formula, symmetry, method, ΔEf [eV atom⁻¹], observed
Ca3(BO3)2, R-3c, r2SCANh, -3.2, formation enthalpy -3429.1 kJ/mol (298 K)
Sm2(CN2)3, C2/m, DFT (r2SCAN), -0.9, -
Pr2Ga2I, P63/mmc, rev-vdW-DF2, -0.9, -
orthorhombic platinum monosilicide, Pnma, DFT (r2SCAN), -0.7, formation enthalpy -120 kJ/mol (298.15 K)
Sc5NCl8, C2/m, DFT (r2SCAN), -2.2, -
Ti3O3N2, Cmcm, HSE06+D3, -2.5, -
CsZnBr3, C2/m, r2SCAN+rVV10, -1.5, -
CaCu2O2, I41/amd, r2SCAN+rVV10, -1.6, -
Nb4C3, C2/m, DFT (r2SCAN), -0.7, -
PKU-5 (Al4B6O15), -, r2SCAN0, -2.9, -
ScInS3, Cmc21, r2SCAN+rVV10, -1.4, -
L10 PdCd, -, r2SCAN+rVV10, -0.5, -